Simulation summary

Cd2 Hg3 S2 Te3 (space group No. 8) by SCAN → calculated band gap 0.00 eV
BaCeCo2O6 (space group P4/mmm) by PBEsol → formation energy -2.09 eV per atom
Ti3TaCo4Al4 (space group Pmm2), +0.5% biaxial strain in the (001) plane by r2SCAN → lattice constant a 3.685 Å, lattice constant b 3.747 Å, lattice constant c 11.89 Å, density 6.756 g/cm³, mean distance to the nearest neighbour 2.620 Å, shortest distance from Ta to its first shell of neighbours 2.617 Å
C28H16N2 (space group C2/c) by r2SCAN+D4 → volume 10.0 Å³ per atom [experiment: volume 10.38 Å³/atom (190 K, diffraction)]
mercury(II) sulfide (space group No. 160) by PET-OMAD-S (machine-learned potential) → volume 25.3 Å³ per atom [experiment: HgS (F-43m): volume 25.05 Å³/atom (diffraction)]
Co4 Ge1 Mn3 (space group No. 63) by r2SCAN → formation energy -0.23 eV per atom
Ga1 Mg1 Pt1 (space group No. 107) by MS0 → formation energy -0.68 eV per atom
Al2 Mn1 O6 Sn1 (space group No. 146) by LDA → net magnetic moment 0.50 μB per atom
MgHg2Zn2S5 (space group C2221) by revPBE0 → calculated band gap 2.47 eV
Al4 As2 Bi1 (space group No. 1) by PET-OMat-S (machine-learned potential) (remark: without LO-TO splitting) → highest zone-center phonon frequency 361 cm⁻¹
Sc2CoAs (space group Amm2), -1.2% biaxial strain in the (010) plane by WC → calculated band gap 0.00 eV
Mo1 Nb1 Ta1 W1 (space group No. 216), under uniaxial strain of +0.75% in the [001] direction by MS2 → volume 16.6 Å³ per atom
In3Al2P5 (space group R-3m) by vdW-DF3-opt1 → density of states within about 0.2 eV of the Fermi level 0.475 states/eV per atom
Cu2FeAlO4 (space group P312) by MACE-MPA-0 (machine-learned potential) → volume 11.2 Å³ per atom
stannite Cu2ZnSiTe4 (space group No. 121) by M06-HF → calculated band gap 5.80 eV [experiment: band gap 1.47 eV (tetragonal)]
As1 Ga1 O3 (space group No. 99) by r2SCAN+D3(BJ) → calculated smallest direct gap 2.358 eV
Gd1 Li1 S2 (space group No. 166) by r2SCAN → volume 20.8 Å³ per atom
Co1 Fe2 (space group No. 164), (0001)-plane biaxial strain: -2.4% by PBEsol → volume 10.6 Å³ per atom
Ca3 Mg1 N2 Sb2 Zn2 (space group No. 6) by PET-OMat-S (machine-learned potential) → shear modulus (Hill average) 19.69 GPa, Young's modulus (Hill average) 51.39 GPa, Poisson's ratio (Hill average) 0.305, longitudinal speed of sound in a polycrystal 4.018 km/s, transverse speed of sound in a polycrystal 2.128 km/s, elastic Debye temperature 257.1 K
Na5HF4 (space group C2/m) by HSE06 → volume 12.7 Å³ per atom
SC16 gallium monoarsenide by GFN1-xTB (tight binding) → shear modulus (Hill average) 33.36 GPa, Young's modulus (Hill average) 82.97 GPa, elastic constant C11 100.5 GPa, elastic constant C12 30.69 GPa, elastic constant C44 32.38 GPa, Poisson's ratio (Hill average) 0.244 [experiment: GaAs (F-43m): Young's modulus 116 GPa, Poisson's ratio 0.24; GaAs (phase not stated): shear modulus 46.6 GPa (isotropic average)]
Nb1 Tl1 Zn2 (space group No. 123) by r2SCAN → elastic Debye temperature 324.9 K
Ni4 Sn1 (space group No. 166) by r2SCAN → bulk modulus 150 GPa
Ni3 Pd1 Sc4 (space group No. 166) by SOGGA → density of states within about 0.2 eV of the Fermi level 0.676 states/eV per atom